Computed values

Ti2ZrNi4Sb4 in No. 121, under +4.5% shear between [100] and [001] by HSE -> mean distance to the closest neighbouring atom 2.497 angstrom, shortest Zr nearest-neighbour distance 2.529 angstrom, first-shell Zr bond distance (max.) 2.579 angstrom
ZrInSn in Cmcm by SevenNet-0 (machine-learned potential) (remark: without LO-TO splitting) -> highest-frequency Γ mode without LO–TO splitting 151 cm^-1
ordered Ge0.5Si2.5C in No. 38, fixed SnSi5C2 cell by GFN1-xTB (tight binding) (remark: doubtful: it relaxed to a cell whose proportions differ from the given one's by over 8%; without LO-TO splitting) -> highest-frequency Γ mode without LO–TO splitting 720 cm^-1
MgGeO3 ilmenite, under uniaxial strain of -0.5% in the [0001] direction by ωB97X -> calculated E_gap 11.12 eV [experiment: unstrained MgGeO3 (Pbca): optical gap = 5.68 eV (polycrystal, 295 K, diffuse reflectance)]
wurtzite ZnO, biaxially strained by -3% in the (10-10) plane, cell otherwise fixed by Tersoff (force field) -> E_strain 22.34 meV per atom, average in-plane stress (σxx + σyy)/2 (tensile > 0) -10.62 GPa
Na2LiRhCl6 in No. 146 by HSE -> volume 24.3 A^3/atom
BaPt3 in No. 166 by HSE12 -> calculated E_gap 0.00 eV
In2SnS in No. 122 by r2SCAN+D3(BJ) -> volume 30.6 A^3/atom
Rb2AgNbO4 in No. 121 by r²SCAN -> minimum optical phonon frequency ω_min at the Γ point (imaginary modes negative) 20.60 cm^-1, average ε∞ 3.097, orientationally averaged refractive index in the long-wavelength limit 1.760, Δn (ne − no) -0.098
CaPb2TeO6 in No. 12 by HSE -> volume 14.3 A^3/atom
TaNbCuAl3 in No. 160, under uniaxial strain of -2% in the [1-100] direction by PET-MAD-S 1.6 (machine-learned potential) (remark: without LO-TO splitting) -> highest-frequency Γ mode without LO–TO splitting 563 cm^-1
PbCdSn2Sb4 in No. 82, (001) plane strained biaxially by +1.6% by r2SCAN-L -> DOS near EF (about ±0.2 eV) 0.301 states/eV per atom